In experiments on unstrained Fe (γ (fcc), Fm-3m), the ordered moment is 0.7 μB (for Fe, approximate, metastable γ-Fe at low temperature). Calculations on Fe (Fm-3m) (+2.4% shear strain between [001] and [110]) with LDA yield a N(E) within ~0.2 eV of E$_F$ of 1.524 states/eV per atom, a ⟨v$_F$⟩ of 3.940 10⁵ m/s, a largest local magnetic moment (spin contribution) of 0.000 μB, a ΔE vs. the undeformed cell of 4.740 meV per atom and a shearing stress of 6.317 GPa.
With PBEsol, we obtain for Pd$_5$AuIn$_4$ (P4/mmm) a formation enthalpy of -0.5 eV per atom.
Calculations on ordered Sn$_{0.25}$Si$_{0.75}$ (Pmmn) with PET-OMAD-S (machine-learned potential) yield a V/N of 23 Å^3/atom.
Calculations on SnCu$_2$Zn$_3$O$_6$ (P31m) with PBEsol (remark: without LO-TO splitting) yield a highest phonon wavenumber at q = 0 (without LO–TO splitting) of 576 cm-1.
Calculations on ordered In$_2$Se$_{0.5}$S$_{0.5}$ (R-3m) (pressure: 1 GPa) with PBEsol yield a N(E) within ~0.4 eV of E$_F$ of 0.357 states/eV per atom.
Calculations on Mg$_6$MnO$_8$ (Fm-3m) (uniaxially strained by +1% along [001], zero transverse strain) with PBE0-1/3 yield a magnetization M of 0.2 μ_B/atom.
When unstrained Nb2AlC (P63/mmc) is measured, the shear modulus is 117 GPa (polycrystal, ultrasonic speeds of sound) and the Young's modulus is 286 GPa. Calculations on Nb2AlC (P63/mmc) (on the lattice of Zr2AlC) with PBEsol yield a N(E) within ~0.2 eV of E$_F$ of 0.479 states/eV per atom, an isotropic shear modulus μ (Hill approximation) of 76.98 GPa, a Hill-averaged Young's modulus of 169.5 GPa, a C$_{11}$ of 181.1 GPa, a C$_{12}$ of 12.17 GPa and a C$_{13}$ of 28.00 GPa.
With r2SCAN0, we obtain for V$_2$OH$_2$F$_2$ (C2/c) a largest local magnetic moment (spin contribution) of 1.968 μB.